DFT results

With hybrid DFT (HSE06), we obtain for antifluorite rubidium selenide a calculated least direct gap of 2.98 eV.
Measurements on CrNaSi2O6 (C2/c) find a volume of 10.47 Å³/atom (diffraction). Calculations on CrNaSi2O6 (space group C2/c) with r2SCAN+U yield a volume of 11 Å³ per atom.
In experiments on BaBiO3 (C2/m), the volume is 16.35 Å³/atom (diffraction). Calculations on monoclinic BaBiO3 (space group C2/m) with DFT (r2SCAN) yield a volume of 17 Å³ per atom.
With hybrid DFT (HSE06), we obtain for Pr2PbSi2Se8 (space group Cc) (remark: 4f levels left out) a calculated band gap of 2.5 eV.
With DFT (r2SCAN), we obtain for Nb2NdO6F (space group Imma) a density of 5.16 g/cm³ and an energy above competing phases of 78 meV/atom.
In the lab, BaMoO4 (I41/a) shows a band gap of 4.43 eV (Urbach fit of absorption edge) and an optical gap of 4.47 eV (scheelite, powder, ball-milled 30 min at 850 rpm, crystallite size 27 nm, UV-Vis absorption). Calculations on scheelite-type barium molybdate (space group I4_1/a) with hybrid DFT (HSE06) yield a calculated least direct gap of 5.58 eV and a calculated band gap with spin-orbit coupling of 5.57 eV.
Calculations on Cs3SbH2 (space group Pnma) with DFT (r2SCAN) yield an energy of formation of -0.4 eV per atom.
With DFT (r2SCAN), we obtain for In4Rb (space group I4/mmm) a bulk modulus of 31 GPa.
Calculations on FeSrSbO5 (space group C2/c) with hybrid DFT (HSE06) yield an energy of formation of -2.0 eV per atom.
Calculations on CaLa3Pt2 (space group Pmc21) with DFT (r2SCAN) yield a bulk modulus of 51 GPa.
With DFT (r2SCAN), we obtain for CoCu2Sr2O2Se2 (space group I4/mmm) a shear modulus of 39 GPa and a Young's modulus of 101 GPa.
Calculations on LaAs2 (space group P21/c) with DFT (r2SCAN) yield an energy of formation of -1.2 eV per atom.
With r2SCAN+DMFT at 600 K with a fixed double counting, we obtain for Co2PS3 (space group P21) a magnetic ions' share of the states at the poorer edge of the gap by DMFT, taken as 0 if there is no gap or a wide band sets it of 0.00 % and a mean lasting moment of the Co atoms by DMFT of 0.38 μB.
With derived from the RPA on a second structure type (on r2SCAN's orbitals), we obtain for PbPo (space group Fm-3m) an absolute RPA energy difference from the zinc-blende form of 315 meV per atom.
With DFT (r2SCAN), we obtain for LiGaH4 (lithium gallium hydride) (space group Cmcm) a density of 1.99 g/cm³, an energy above competing phases of 15 meV/atom and a cohesive energy of 2.44 eV/atom.
With DFT (r2SCAN), we obtain for epsilon-Cu3Sb (space group Pmmn) a net moment of 0.0 μB per atom.
With DFT (r2SCAN), we obtain for LaCaLiH6 (space group P3) a net moment of 0.0 μB per atom.
With r2SCAN+DMFT at 600 K with a fixed double counting, paramagnetic, we obtain for IrFe3Sc2 (space group R-3m) a paramagnet's gap by DMFT of 0.0 eV, a largest instantaneous local moment along one axis by DMFT of 2.08 μB and a paramagnet's largest lasting local moment along one axis by DMFT of 1.11 μB.
Calculations on GaZnGdGe2(10-13) surface (space group P3m1) with DFT-PBEsol yield a surface energy of 0.9 J/m².
In experiments on Ag0.5Al2.5S4 (alloy, spinel, Fd-3m), the density is 3.26 g/cm³ (X-ray density). With DFT (r2SCAN), we obtain for Al5AgS8 (space group F-43m) a density of 3.20 g/cm³, an energy above competing phases of 27 meV/atom and a cohesive energy of 4.30 eV/atom.
Calculations on Ba3Sr4O7 (space group Immm) with G0W0 with the Bethe-Salpeter equation (from r2SCAN) yield a calculated optical gap by G0W0 and the Bethe-Salpeter equation of 3.98 eV, an energy of the lowest direct exciton by G0W0 and the Bethe-Salpeter equation of 4.00 eV and a calculated binding energy of the exciton that the optical gap counts of 0.51 eV.
With DFT (r2SCAN), we obtain for the (001) surface of Zr3TiO8 (space group I-42m) a surface energy of 1.3 J/m².
Calculations on Ag2CuSbS4 (space group I-42m) with DFT (r2SCAN) yield a density of 4.91 g/cm³, an energy above competing phases of 33 meV/atom and a cohesive energy of 3.20 eV/atom.
Calculations on V3SnO9 (space group Cc) with r2SCAN+U yield an energy of formation of -2.2 eV per atom.